{"formula": "Al1 As1 Ga1 Sb1", "sg": "P3m1", "case": "under uniaxial strain of -0.5% in the [1-100] direction", "xc": "r2SCAN meta-GGA", "volume [Å³ per atom]": 26}
{"formula": "molybdenum vanadium sulfide MoVS4", "sg": "P-6m2", "case": "at a pressure of 1.5 GPa", "xc": "rev-vdW-DF2", "net moment [μB per atom]": 0.1}
{"formula": "α-Li3N", "case": "biaxial ε∥ = +0.5%, (0001) plane", "xc": "PET-OMAD-S+D3(BJ) (machine-learned potential)", "remark": "without LO-TO splitting", "top optical phonon [cm⁻¹]": 765}
{"formula": "tin zirconium titanium oxide Sn2ZrTiO6", "sg": "R3m", "xc": "MACE-MPA-0 (machine-learned potential)", "remark": "without LO-TO splitting", "top optical phonon [cm⁻¹]": 729}
{"formula": "indium gallium antimonide In3GaSb4", "sg": "R3m", "xc": "PET-MAD-S 1.6 (machine-learned potential)", "shear modulus (Hill average) [GPa]": 23.00, "Young's modulus (Hill average) [GPa]": 58.77, "elastic constant C11 [GPa]": 78.11, "elastic constant C12 [GPa]": 28.10, "elastic constant C13 [GPa]": 24.54, "elastic constant C33 [GPa]": 86.26}
{"formula": "barium calcium niobium oxide Ba2CaNb3O9", "sg": "Cmmm", "case": "under uniaxial strain of -2% in the [100] direction", "xc": "PET-OMAD-S (machine-learned potential)", "energy relative to the unstrained cell [meV/atom]": 3.306, "uniaxial stress, positive in tension [GPa]": -3.930}
{"formula": "Co1 O1 Pd1 S1", "sg": "R3m", "case": "under uniaxial strain of +2.4% in the [0001] direction", "xc": "DFT (PBEsol)", "mean transverse strain [%]": -0.916}
{"formula": "beta-SnS", "sg": "Cmcm", "xc": "DFT-LDA", "calculated band gap [eV]": 0.2, "lab value": "SnS (orthorhombic, Pnma): band gap 1.1 eV (approximate)"}
{"formula": "ScIn2N3", "sg": "Cmc21", "xc": "r2SCAN meta-GGA", "lattice constant a [Å]": 10.63, "lattice constant b [Å]": 6.130, "lattice constant c [Å]": 5.614, "density [g/cm³]": 5.751, "mean distance to the nearest neighbour [Å]": 2.123, "shortest distance from In to its first shell of neighbours [Å]": 2.163}
{"formula": "As1 Ni2 Sb1", "sg": "P-6m2", "xc": "DFT (PBEsol)", "density of states within about 0.2 eV of the Fermi level [states/eV per atom]": 0.527, "mean Fermi velocity [10⁵ m/s]": 5.775, "shear modulus (Hill average) [GPa]": 47.29, "Young's modulus (Hill average) [GPa]": 127.6, "elastic constant C11 [GPa]": 199.7, "elastic constant C12 [GPa]": 115.7}
{"formula": "WMo7N8", "sg": "P3m1", "xc": "DFT (PBEsol)", "remark": "doubtful: it includes the strain energy of another functional's geometry", "energy of formation [eV per atom]": -0.6}
{"formula": "tin silicide SnSi3", "sg": "R3", "xc": "DFT (PBE)", "volume [Å³ per atom]": 24}
{"formula": "Br2 P1 Pb2 Rb1", "sg": "P-6m2", "xc": "PET-MAD-S 1.6 (machine-learned potential)", "shear modulus (Hill average) [GPa]": 14.35, "Young's modulus (Hill average) [GPa]": 37.13, "elastic constant C11 [GPa]": 41.55, "elastic constant C12 [GPa]": 22.69, "elastic constant C13 [GPa]": 21.22, "elastic constant C33 [GPa]": 59.61}
{"formula": "cadmium nickel oxide CdNi3O4", "sg": "Pm-3m", "xc": "CHGNet 0.3.0 (machine-learned potential)", "volume [Å³ per atom]": 11}
{"formula": "hafnium tungsten silicide HfWSi4", "sg": "Amm2", "xc": "PET-OMat-S (machine-learned potential)", "volume [Å³ per atom]": 15}
{"formula": "indium gallium nitride In2Ga5N7", "sg": "I-4m2", "xc": "GFN1-xTB (tight binding)", "volume [Å³ per atom]": 14}
{"formula": "indium tungsten oxide In2WO6", "sg": "P4_2/mnm", "case": "biaxial ε∥ = -2%, (001) plane", "xc": "PET-MAD-S 1.6 (machine-learned potential)", "energy relative to the unstrained cell [meV/atom]": 9.839, "mean in-plane stress, positive in tension [GPa]": -6.567}
{"formula": "C1 Mo1 N1 Nb1", "sg": "R3m", "case": "-3% biaxial (0001) strain at constant perpendicular cell length", "xc": "r2SCAN meta-GGA", "density of states within about 0.2 eV of the Fermi level [states/eV per atom]": 0.364, "mean Fermi velocity [10⁵ m/s]": 5.715}
{"formula": "Al5 As2 P2 Sb1", "sg": "I-4m2", "xc": "PBEsol0", "calculated smallest direct gap [eV]": 2.309}
{"formula": "lead zirconium oxide PbZrO3", "sg": "I4/m", "case": "at the lattice parameters of PbTiO3", "xc": "DFT (PBE)", "mean electron mass [electron masses]": 0.34}
{"formula": "lead manganese oxide PbMn3O7", "sg": "P2_1/m", "xc": "PBE+U", "largest spin moment on one atom [μB]": 3.470}
{"formula": "wurtzite MgTe", "xc": "DFT (PBEsol)", "remark": "without LO-TO splitting", "top optical phonon [cm⁻¹]": 260}
{"formula": "strontium zirconium tin oxide Sr2ZrSnO6", "sg": "I4/m", "xc": "HSE06@PBE", "calculated band gap [eV]": 5.7}
{"formula": "BaSrRu2O6", "sg": "Amm2", "case": "+1.5% uniaxial strain along [100]", "xc": "SevenNet-0 (machine-learned potential)", "energy relative to the unstrained cell [meV/atom]": 1.454, "uniaxial stress, positive in tension [GPa]": 2.314}
{"formula": "Ga4Al3Sb7", "sg": "R3m", "xc": "PET-OMat-S (machine-learned potential)", "remark": "without LO-TO splitting", "top optical phonon [cm⁻¹]": 316}
{"formula": "iron bromide FeBr2", "case": "two-dimensional crystal", "xc": "HSE06 hybrid DFT", "net moment [μB per atom]": 1.3}
{"formula": "LiSbS3", "sg": "R3c", "xc": "PET-MAD-S 1.6 (machine-learned potential)", "remark": "without LO-TO splitting", "top optical phonon [cm⁻¹]": 334}
{"formula": "hcp Co", "case": "biaxial ε∥ = +1.2%, (0001) plane", "xc": "MEAM (force field)", "lowest optical phonon at the zone centre (negative if imaginary) [cm⁻¹]": 159.8}
{"formula": "titanium oxide TiO2", "sg": "P4_2/nmc", "case": "at the lattice parameters of ZrO2", "xc": "GW (G0W0@PBE)", "calculated smallest direct gap [eV]": 3.096, "lab value": "unstrained TiO2 (anatase, I41/amd): smallest direct gap 3.98 eV (experiment quoted from earlier work)"}
{"formula": "SnGe3O8", "sg": "C2/m", "case": "-1% uniaxial strain along [001]", "xc": "rigid-ion Morse (force field)", "volume [Å³ per atom]": 10}
{"formula": "scandium gallium aluminum nitride Sc2GaAlN4", "sg": "Cm", "xc": "DFT (PBE)", "density [g/cm³]": 4.830, "mean distance to the nearest neighbour [Å]": 2.123, "lattice constant a [Å]": 10.22, "lattice constant b [Å]": 3.084, "lattice constant c [Å]": 5.360, "β of the conventional cell [°]": 99.18}
{"formula": "tungsten molybdenum oxide WMo3O12", "case": "two-dimensional crystal, uniaxial strain of +1% in the sheet plane, transverse to the shortest primitive vector", "xc": "HSEsol", "calculated smallest direct gap [eV]": 1.906}